## CoNiAl2 (P4/mmm, no. 123), at 12 GPa
DFT-LDA results
remark: without LO-TO splitting
maximum zone-center phonon frequency (no LO-TO splitting): 434 cm⁻¹

## Ga3Al3PAs5 (P3m1, no. 156)
GFN1-xTB (tight binding) results
remark: without LO-TO splitting
maximum zone-center phonon frequency (no LO-TO splitting): 412 cm⁻¹

## W2MoCrN4 (P3m1)
SevenNet-0 (machine-learned potential) results
remark: without LO-TO splitting
maximum zone-center phonon frequency (no LO-TO splitting): 639 cm⁻¹

## ordered Hf0.5Zr0.5O2 (R-3m, no. 166), at 3 GPa
DFT (PBEsol) results
remark: without LO-TO splitting
maximum zone-center phonon frequency (no LO-TO splitting): 598 cm⁻¹

## ZrCo3B2 (P6/mmm), +2% uniaxial strain along [11-20]
DFT (PBE) results
remark: without LO-TO splitting
maximum zone-center phonon frequency (no LO-TO splitting): 659 cm⁻¹

## NaCl-type yttrium monoselenide
DFT (r2SCAN) results
remark: without LO-TO splitting
maximum zone-center phonon frequency (no LO-TO splitting): 207 cm⁻¹

## tetragonal strontium magnesium molybdate, -1.2% uniaxial strain along [100]
PET-OMat-S (machine-learned potential) results
remark: without LO-TO splitting
maximum zone-center phonon frequency (no LO-TO splitting): 778 cm⁻¹

## PdNi2 (Immm, no. 71)
EAM (force field) results
remark: without LO-TO splitting
maximum zone-center phonon frequency (no LO-TO splitting): 244 cm⁻¹

## Sn3CGe2 (I-4m2, no. 119)
PET-OMat-S (machine-learned potential) results
remark: without LO-TO splitting
maximum zone-center phonon frequency (no LO-TO splitting): 420 cm⁻¹

## AgAuTe (Cmcm, no. 63), -3% uniaxial strain along [001]
PET-OMat-S+D3(BJ) (machine-learned potential) results
remark: doubtful: it relaxed to a cell whose proportions differ from the given one's by over 8%; without LO-TO splitting
maximum zone-center phonon frequency (no LO-TO splitting): 183 cm⁻¹

## InBN2 (P3m1, no. 156)
MACE-MPA-0 (machine-learned potential) results
remark: without LO-TO splitting
maximum zone-center phonon frequency (no LO-TO splitting): 1050 cm⁻¹

## Nb3VC2 (P3m1, no. 156), +1.2% shear strain between [0001] and [11-20]
DFT (PBE) results
remark: without LO-TO splitting
maximum zone-center phonon frequency (no LO-TO splitting): 630 cm⁻¹

## double perovskite Ba2ZnMoO6, at 12 GPa
DFT (PBEsol) results
remark: without LO-TO splitting
maximum zone-center phonon frequency (no LO-TO splitting): 842 cm⁻¹
measured: Ba2ZnMoO6 (Fm-3m) at ambient pressure: highest zone-centre phonon = 785 cm⁻¹ (powder, Raman)

## HfNbCN (P4/mmm, no. 123)
DFT (PBEsol) results
remark: without LO-TO splitting
maximum zone-center phonon frequency (no LO-TO splitting): 598 cm⁻¹

## RbNiCl3 (rubidium nickel chloride) (P63/mmc, no. 194), -2.25% biaxial strain in the (0001) plane, other dimensions held
SevenNet-l3i5 (machine-learned potential) results
remark: without LO-TO splitting
maximum zone-center phonon frequency (no LO-TO splitting): 288 cm⁻¹

## cubic perovskite lead zirconium oxide
DFT-LDA results
remark: without LO-TO splitting
maximum zone-center phonon frequency (no LO-TO splitting): 590 cm⁻¹